First-principles data

We ran r2SCAN on tetragonal ThMgSn (I4/mmm, No. 139) and found that its elastic shear modulus is 42.1 GPa and its E-modulus is 106 GPa.
When orthorhombic Sr<sub>2</sub>PbO<sub>4</sub> (Pbam, No. 55) is calculated with HSE06, the calculated min. direct gap is 2.84 eV. In experiments on it, the band gap is 1.75 eV (orthorhombic Pbam, powder, 300 K, UV-Vis diffuse reflectance).
We ran PBE on rhombohedral MnCl<sub>2</sub> (R-3m, No. 166) and found that its volume is 26.7 A^3/atom.
We ran r2SCAN on tetragonal CdFe<sub>2</sub>S<sub>4</sub> (I-4, No. 82) and found that its maximum on-site magnetic moment is 3.41 Bohr magnetons, its spontaneous magnetization is 0.00 T and its magnetic energy difference ΔE = E<sub>other</sub> − E<sub>FM</sub> (lowest-energy other order) is -511 meV per magnetic atom.
When tetragonal HeCoF<sub>3</sub> (I4<sub>1</sub>/a, No. 88) is calculated with r²SCAN+U, the maximum on-site magnetic moment is 3.11 Bohr magnetons, the spontaneous magnetization is 0.00 T and the magnetic energy difference ΔE = E<sub>other</sub> − E<sub>FM</sub> (lowest-energy other order) is -97 meV per magnetic atom.
When monoclinic TlBS<sub>3</sub> (P2<sub>1</sub>/c, No. 14) is calculated with HSE06, the calculated band-gap energy is 2.53 eV.
We ran r²SCAN+D4 on AuTeS (P-1) and found that its magnetization M is 0.00 μB per atom.
We ran r²SCAN+rVV10 on Rb2O (P42/mnm) and found that its formation enthalpy is -1.04 eV/atom. As measured, Rb2O (Fm-3m) has a formation enthalpy of -339 kJ/mol (298 K, Kubaschewski thermochemical tables).